DFT results

optPBE-vdW run on ZrNbMn2 (P4/mmm), (110) surface, 4.3 Å film finished: work function = 4.17 eV
LAK run on Al15SiP12As4 (Imm2) (remark: doubtful) finished: largest spin moment on one atom = 0.063 μB
r²SCAN run on Cd2ZnSSe2 (Cmc21), (110) surface, 18.6 Å film finished: ionization energy = 5.73 eV
TASK run on Hf5Zr3C8 (P3m1) finished: density of states within about 0.4 eV of the Fermi level = 0.180 states/eV per atom
r2SCAN+SOC run on Ir4Rh (I4/m) finished: density of states within about 0.2 eV of the Fermi level = 0.959 states/eV per atom
r²SCAN run on Zn2Cd3SeTe4 (F222), P-on-Te substitution (next to 2 Cd and 2 Zn), 1/12 substitution finished: calculated widest gap near the Fermi level = 1.221 eV, calculated gap between filled and empty levels = 0.000 eV
HSE run on KLi3Ta4O12 (Im-3), W substituting for Ta, 1 in 8 finished: calculated widest gap near the Fermi level = 3.805 eV, calculated gap between filled and empty levels = 0.000 eV
PET-OMat-S (machine-learned potential) run on AlGa5PNAs4 (Cm) finished: volume = 20.9 Å³/atom
HSE run on Ga2Rh2Ge (P-3m1), (10-10) face, 10.7-Å-thick slab (remark: doubtful: it includes the strain energy of another functional's geometry) finished: surface energy = 1.52 J/m2
HSE run on lead hafnate (R-3) (remark: doubtful: it relaxed to a cell whose proportions differ from the given one's by over 8%) finished: calculated smallest direct gap = 4.849 eV; vs measured: PbHfO3 (perovskite, Pbam): band gap = 3.4 eV (optical measurement)
HISS run on MgBaAsF, (100) slab, ~11 Å thick, indexed on the ordered crystal's axes, outermost As replaced by Bi finished: calculated band gap = 0.97 eV
HSE run on Cu4Ag3 (Cm), (010) face, 5.5-Å-thick slab finished: density of states within about 0.2 eV of the Fermi level = 0.321 states/eV per atom
GGA-PBEsol run on half-Heusler BiNiZr, Fe-on-Ni substitution, 1/8 substitution finished: substitution energy = -0.33 eV
HSE12 run on RuPbO3 (P2_1/m) finished: calculated band gap = 1.37 eV
GGA-PBEsol run on Y8Ge3PS4 (R-3m) finished: density of states within about 0.4 eV of the Fermi level = 0.247 states/eV per atom
GGA-PBEsol run on CuSbF6 (Fm-3m) finished: density of states within about 0.4 eV of the Fermi level = 0.306 states/eV per atom, spin polarisation near the Fermi level = -32.82 %, largest spin moment on one atom = 0.167 μB
MS-PBEl run on AgSc2Si2 (P4/mbm), neutral Sc antisite on the Ag site, 30-atom host supercell, chemical potentials taken from the elemental phases (remark: doubtful: it includes the strain energy of another functional's geometry) finished: defect formation energy = -0.03 eV
PET-OMat-S (machine-learned potential) run on RuNb8 (I4/mmm) finished: shear modulus (Hill average) = 37.60 GPa, Young's modulus (Hill average) = 105.7 GPa, elastic constant C11 = 276.8 GPa, elastic constant C12 = 139.8 GPa, elastic constant C13 = 142.7 GPa, elastic constant C33 = 277.9 GPa
PET-OMat-S (machine-learned potential) run on Fe2CaSiP (I4mm) finished: volume = 14.7 Å³/atom
HSE run on Al2CrV3C2 (P3m1) finished: calculated band gap = 0.00 eV
SevenNet-0 (machine-learned potential) run on CdZn2S3 (Cmc2_1) finished: energy of formation = -0.75 eV/atom
MS-B86bl run on Y3Pd2Al (P4/mmm), (110) surface, 9.8 Å film finished: density of states within about 0.2 eV of the Fermi level = 0.588 states/eV per atom
r²SCAN run on MnPd2In (Fm-3m) finished: density of states within about 0.2 eV of the Fermi level = 0.408 states/eV per atom, mean Fermi velocity = 8.581 10⁵ m/s, spin polarisation near the Fermi level = -17.30 %, largest spin moment on one atom = 4.311 μB; vs measured: ordered moment = 4.3 μB (for Mn, by neutron diffraction)
rVV10 run on TiCu2Te3 (P2_1/m) finished: lowest optical phonon at the zone centre (negative if imaginary) = 44.03 cm⁻¹